Formula	Symmetry	System	Theory	Remark	Result	experiment
BeN₄Si₂Zn	Pc	-	optB86b-vdW	-	volume 9.4 Å³/atom	-
ilmenite-type CaO₃Sn	-	-	r2SCAN for the defects, against the other code's G0W0 band edges	-	Fermi-level limit for hole doping measured upward from the one-shot GW valence band top 2.33 eV; n-type dopability limit EC − EF (EC from one-shot GW) 0.20 eV	-
O₆Sn₂Zr	P-31m	sodium in an interstitial position	the study of a defect (r2SCAN, against HSE06's band edges, with one trapped carrier's self-interaction removed)	-	defect formation energy at mid-gap under the most favorable growth conditions 0.66 eV; formation energy of the interstitial with the Fermi level at midgap, referenced to the pure element -0.91 eV	-
Hf7ZrO16	P1	-	DFT-r2SCAN	-	energy of the self-trapped hole level above the valence band maximum 1.60 eV; hole self-trapping energy 0.541 eV	-
Al₂F₁₆Sr₅	Ccce	-	DFT-HSE06	-	theoretical Eg (direct) 9.38 eV	-
Ti2TaC3	Pnma	-	DFT-PBEsol	-	net spin moment 0.00 μB/atom	-
C₄Nb₄Ti	C2/m	-	DFT-r2SCAN	-	volume 12.1 Å³/atom	-
PdSe2	C2/c	interstitial Li	a hydrogen-like model (on r2SCAN's band mass)	a hydrogen-like estimate	donor energy level below the bottom of the conduction band 0.01 eV; depth ΔE of the deepest defect level from the closer of Ec and Ev 0.01 eV	-
PSn₃Zr₅ (0001) surface	P6₃/mcm	-	DFT-r2SCAN	-	surface energy per unit area 1.64 J/m2	-
Cu5FeO8	P-1	-	r2SCAN+U	-	volumetric mass density 5.53 g/cc; energy above the convex hull of competing phases 106 meV/atom; total density of states (TDOS) at EF 0.16 per eV per atom	-
Co₂La₉Sn₃	P-3m1	-	DFT-r2SCAN	-	K0 42 GPa	-
Al₂EuSe₄	Cccm	-	DFT-r2SCAN	-	volume 26.5 Å³/atom	-
B₈NbPd₁₅	Cm	-	DFT-r2SCAN	-	formation energy per atom -0.23 eV per atom	-
Au₂BaS₄Sn (0 1 1) surface	C222₁	-	r2SCAN+rVV10	-	surface energy per unit area 0.38 J/m2	-
8H-CSi	P6₃mc	-	QSGW with the vertex	-	QP energy gap at the vertex-corrected QSGW level 3.30 eV; minimum direct band gap from QSGW with vertex corrections 4.49 eV	band gap 2.8 eV (8-layer polytype, optical); CSi (cubic, F-43m): smallest direct gap 6.0 eV (300 K)
O₅Sc₂Se	P2₁/c	-	DFT-r2SCAN	-	formation energy per atom -2.75 eV per atom	-